First-principles data

crystal  space group  system  theory  remark  result  observed
hexagonal NbPtAl  P-62m  -  r2SCAN meta-GGA  -  formation energy from the elements -0.72 eV atom⁻¹  -
WMo2Fe3Ge3  P3m1  (11-20) surface, no spin  r2SCAN meta-GGA  -  surface energy per unit area 2.79 J/m^2  -
tetragonal Li31MnPO7Cl16  P4mm  -  r2SCAN meta-GGA  the magnetic order is undecided  magnetization M 0.09 μB per atom  -
MoNi10B3  Fm-3m  (110) surface, no spin  r2SCAN meta-GGA  -  surface energy per unit area 2.55 J/m^2  -
trigonal HfZr2S6  P-31m  -  r2SCAN meta-GGA  -  ion-clamped dielectric constant (r²SCAN) 7.95  -
orthorhombic RuOF2  Cmmm  -  r2SCAN meta-GGA  -  formation energy from the elements -1.63 eV atom⁻¹  -
monoclinic BeAl2SiN4  Pc  -  HSE06 hybrid DFT  -  calculated minimum direct band gap 6.51 eV  -
Sr2LaV2O7  P21/m  (001) surface  r2SCAN meta-GGA  -  DFT-r2SCAN adsorption energy of atomic hydrogen 0.18 eV  -
Co2Si  Pnma  -  r²SCAN, at 300 K with vibrations  -  V(300 K) from r2SCAN with phonon contributions 10.56 Å³/atom  volume = 10.89 Å³/atom (diffraction)
hexagonal Ba2AgBiTe  P63/mmc  neutral V_Ag  r²SCAN+rVV10  -  change in total supercell magnetisation on introducing a vacancy 0.00 Bohr magnetons  -
cubic BN  -  H_i  the study of a defect (r²SCAN, against HSE06's band edges)  -  defect formation enthalpy at mid-gap EF under the growth conditions most favourable to the defect 4.92 eV  -
monoclinic CoGaAl2O6  P2/c  -  r2SCAN meta-GGA  -  atomic volume 8.8 Å³/atom  -
monoclinic RuIrTe4(001) surface  P21/c  -  r²SCAN+rVV10  -  vacuum work function 4.57 eV  -
rhombohedral KHf2TiN4(0001) surface  R3m  -  r2SCAN meta-GGA  -  surface energy per unit area 0.57 J/m^2  -
monoclinic PdRuIr2Te8(30-1) surface  P21/m  -  r²SCAN+rVV10  -  surface energy per unit area 0.75 J/m^2  -
tetragonal MnCoNiGa(100) surface  P42/mmc  -  RPBE  -  hydrogen adsorption energy calculated with the RPBE functional -0.67 eV; nitrogen adsorption energy calculated with the RPBE functional -0.99 eV; RPBE adsorption energy of H relative to that of N 0.31 eV  -